Task: estimate the PBE result for a neutral Va_Pb center in lead sulphide (I4/mmm, tetragonal) (32-atom supercell at +2.25% equibiaxial strain parallel to (001), Pb-rich growth conditions).
Answer: E_form 2.64 eV

Q: What does HSE06@PBE give for a 2D sheet of BiSbSe2Te (R3m, rhombohedral) (1L)?
A: The theoretical Eg^dir is 1.578 eV.
When bulk BiSbSe2Te (tetradymite solid solution, R-3m) is measured, the band gap is 0.3 eV (77 K, scanning tunneling spectroscopy).

Task: estimate the PBEsol result for a (001)-oriented surface of titanium (Fm-3m, cubic) (film thickness 18.3 Å).
Answer: surface energy per unit area 1.77 J m-2
In experiments on Ti (phase not stated), the mean surface energy is 1.69 J/m² (at the melting point).

Q: What does PBE give for copper indium selenide (Pmn21, orthorhombic)?
A: The atomic volume is 25.6 Å³ per atom.
In experiments on CuInSe2 (I-42d), the volume is 24.30 Å³/atom (293 K, diffraction).

Q: What does RPBE give for a (010)-oriented surface of ordered Nb0.5Ta0.5Si (Amm2, orthorhombic) (film thickness 8.2 Å) (remark: doubtful: it includes the strain energy of another functional's geometry)?
A: The surface energy per unit area is 1.95 J m-2.

Task: estimate the RPBE+D3 result for ordered CdTe0.25S0.75 (P-43m, cubic).
Answer: electron effective mass m* 0.11 m₀

Q: What does RPBE give for Sr3ZrHfTiO9 (Amm2)?
A: The formation energy is -3.21 eV per atom.

Q: What does r2SCAN give for a (001)-oriented surface of PtCu2Al2 (C2/m, monoclinic) (film thickness 4.5 Å)?
A: The workfunction is 4.08 eV.

Q: What does rev-vdW-DF2 give for a sheet of In2SeS (R3m) (1 layer) (remark: doubtful)?
A: The IP is 6.42 eV.

Task: estimate the r2SCAN+D3(BJ) result for berndtite (tin(IV) sulfide) (P-3m1, trigonal).
Answer: directionally averaged hole effective mass (harmonic mean) 0.834 m₀

Q: What does revTPSS give for a (110)-oriented surface of magnesium carbonate (Pnma, orthorhombic) (film thickness 9.4 Å)?
A: The IP is 6.60 eV.

Q: What does vdW-DF-C09 give for a (010)-oriented surface of RhMnS4 (P21/c, monoclinic) (film thickness 11.0 Å) (remark: doubtful)?
A: The IP is 4.93 eV.

Task: estimate the PBEsol result for the (100) surface of AgCu2Sn (Pmn21) (4.4 Å film).
Answer: mean nearest-neighbour distance 2.625 Å, separation of the film's two opposite outermost atomic planes 2.647 Å and shortest interatomic distance 2.544 Å

Task: estimate the PBEsol result for a (11-20)-oriented surface of ordered Ta0.5Nb0.5C (P-6m2, hexagonal) (film thickness 7.4 Å).
Answer: mean nearest-neighbour distance 2.072 Å, separation of the film's two opposite outermost atomic planes 5.977 Å and shortest interatomic distance 2.014 Å

Task: estimate the r2SCAN result for Sb substituting for S in a sheet of ZrSSe (1 in 12).
Answer: a-axis length 3.748 Å, vertical distance between the top and bottom atoms 3.558 Å, average distance from the impurity site to the 3 nearest atoms 2.929 Å and per-atom area change ΔA/A0 -0.095 %

Task: estimate the PBEsol result for a (100)-oriented surface of ordered Sc0.8Al0.2N (C2/m, monoclinic) (film thickness 18.0 Å).
Answer: surface energy per unit area 3.61 J m-2

Task: estimate the PBEsol result for HfTa3WC5 (Imm2, orthorhombic).
Answer: formation energy -0.58 eV per atom

Task: estimate the PBE result for Li4Cl3Br (C2/m) (remark: doubtful: it includes the strain energy of another functional's geometry).
Answer: formation energy -1.81 eV per atom

Q: What does PBE give for a neutral Va_N center (next to 4 Si) in ordered Ge0.5Si2.5N4 (R-3m, rhombohedral) (28-atom simulation cell)?
A: The theoretical largest energy gap near the Fermi level is 1.607 eV and the theoretical highest occupied to lowest unoccupied eigenvalue gap is 0.000 eV.

Q: What does PBE+D3(BJ) give for a neutral Mo vacancy (next to 3 Se and 3 Te) in WMoSe3Te (P3m1) (36-atom cell) (remark: doubtful)?
A: The total spin magnetic moment of the cell is 0.236 μ_B and the largest atomic spin magnetic moment is 0.043 μ_B.

Task: estimate the PBE result for the (100) surface of FeCoB2 (Pmn21) (4.5 Å film).
Answer: surface energy per unit area 3.01 J m-2

Q: What does r2SCAN+rVV10 give for ordered Cd0.5Hg0.5S (P3m1, trigonal) (remark: doubtful: it includes the strain energy of another functional's geometry)?
A: The formation energy is -0.51 eV per atom.

Q: What does revPBE give for a (11-20)-oriented surface of AlVC2 (P63mc, hexagonal) (film thickness 8.2 Å)?
A: The conduction band minimum below the vacuum level is 3.75 eV.

Q: What does PBEsol give for a W_Ta center (site 1 of 3) in Ta3MoS6 (R3, rhombohedral) (8.33% W doping)?
A: The a-axis length is 5.672 Å, the cell length c is 18.37 Å, the average distance from the impurity site to the 6 nearest atoms is 2.438 Å and the relative variation of the volume per atom is -0.513 %.